Q: What does HSE give for CrV2WN4 (P-6m2)?
A: The DOS near E$_F$ (about ±0.4 eV) is 0.398 states/eV per atom.

Task: estimate the r²SCAN result for Co$_{10}$MoWSi$_8$ (#139) (remark: doubtful).
Answer: cell volume per atom 10.9 A^3/atom

Q: What does rVV10 give for a neutral S vacancy (site 4 of 6) in Hf3Zr2S6Te4 (P1) (30-atom cell) (remark: doubtful: it relaxed to a cell whose proportions differ from the given one's by over 8%)?
A: The DOS near E$_F$ (about ±0.4 eV) is 0.417 states/eV per atom.

Task: estimate the r²SCAN result for Ta$_3$TiV$_2$C$_6$ (#156).
Answer: a 3.081 Å and c-axis lattice parameter 14.96 Å

Task: estimate the r²SCAN result for Pd$_2$Zn$_5$ (#127).
Answer: cell volume per atom 14.9 A^3/atom

Task: estimate the HSE result for the (11-20) surface of Al4P2AsSb (P3m1) (6.0 Å film).
Answer: avg. NN distance r$_{NN}$ 2.396 Å, geometric slab thickness excluding atomic radii 4.934 Å and shortest interatomic contact 2.300 Å

Q: What does HSE12s give for the (001) surface of BaCu$_2$Se$_2$ (#62) (film thickness 10.6 Å)?
A: The computed min. direct gap is 1.577 eV.
When bulk BaCu2Se2 (Pnma) is measured, the band gap is 1.63 eV (diffuse reflectance).

Task: estimate the GGA-PBEsol result for the (100) surface of In2Se5 (I4/m) (7.3 Å film).
Answer: CBM depth below vacuum 4.26 eV

Q: What does r²SCAN give for the (100) surface of orthorhombic LuFeO$_3$ (#62) (film thickness 11.0 Å)?
A: The net magnetization is 1.00 μB per atom.

Q: What does GGA-PBEsol give for a neutral cobalt antisite on the germanium site (CoGe) in LaCoIrGe$_2$ (#119) (supercell size: 25 atoms)?
A: The DOS near E$_F$ (about ±0.4 eV) is 0.690 states/eV per atom, the electron spin polarization in an energy window around E$_F$ is -2.90 %, the M$_{tot}$ per cell is 0.297 μ_B and the maximum local spin moment is 0.271 μ_B.

Q: What does GGA-PBEsol give for a neutral scandium antisite on the nickel site (ScNi) in ScNiAlO$_4$ (#74) (28-atom supercell, referenced to the pure elements) (remark: not the ground state)?
A: The formation energy E$_f$ is -5.75 eV.

Q: What does HSE give for Sn substituting for Pb (site 2 of 7) in Pb7S3Se3Te (Cm) (1 in 21)?
A: The computed max. energy gap near E$_F$ is 0.747 eV and the computed ε(lowest unoccupied) − ε(highest occupied) is 0.747 eV.

Task: estimate the HISS+SOC result for the (110) surface of TiPtAu (#107) (film thickness 11.8 Å).
Answer: E$_{vac}$ − E$_F$ 4.95 eV

Task: estimate the SCAN+rVV10 result for the (010) surface of GaO (Immm) (9.9 Å film).
Answer: ionisation energy 5.52 eV

Q: What does HSE give for the (001) surface of Sr$_8$Ca (#139) (film thickness 5.9 Å) (remark: doubtful: it includes the strain energy of another functional's geometry)?
A: The surface formation energy is 0.34 J/m^2.

Q: What does r²SCAN give for the neutral copper vacancy (VCu) in Cu$_6$NbO$_8$ (#225) (supercell size: 30 atoms)?
A: The DOS near E$_F$ (about ±0.4 eV) is 0.403 states/eV per atom.

Q: What does MS0 give for the (001) surface of gamma-manganese dioxide (#12) (film thickness 19.6 Å) (remark: not the ground state)?
A: The net magnetization is 1.00 μB per atom.

Task: estimate the optPBE-vdW result for a neutral nickel antisite on the sulfur site (NiS) in MnNiSTe (#160) (supercell size: 28 atoms).
Answer: DOS near E$_F$ (about ±0.4 eV) 0.628 states/eV per atom, electron spin polarization in an energy window around E$_F$ 25.33 %, M$_{tot}$ per cell 24.95 μ_B and maximum local spin moment 3.727 μ_B

Q: What does GGA-PBEsol give for zirconium at the hafnium position (ZrHf) (site 3 of 3) in Hf$_3$TiO$_8$ (#6) (1 of 12 replaced) (remark: doubtful: two programs disagree under PBEsol)?
A: The substitution energy is 0.06 eV.

Task: estimate the r²SCAN result for Ta$_2$Nb$_2$Ru (#139).
Answer: DOS near E$_F$ (about ±0.4 eV) 0.607 states/eV per atom

Task: estimate the GGA-PBEsol result for the neutral nickel vacancy (VNi) (10-fold site) in YCo$_4$Ni$_8$ (#12) (supercell size: 26 atoms).
Answer: average outward movement of the atoms coordinating the defect site -0.002 Å and largest displacement of a host atom 0.129 Å

Task: estimate the HSE result for Pd6CuZn2 (Fmmm).
Answer: DOS near E$_F$ (about ±0.4 eV) 0.320 states/eV per atom

Q: What does r²SCAN give for the (110) surface of L21 ScPd$_2$Ga (film thickness 11.1 Å)?
A: The DOS near E$_F$ (about ±0.2 eV) is 0.549 states/eV per atom.

Task: estimate the r2SCAN+D3(BJ) result for the (010) surface of In$_4$AlN$_5$ (#8) (film thickness 3.4 Å).
Answer: surface formation energy 1.50 J/m^2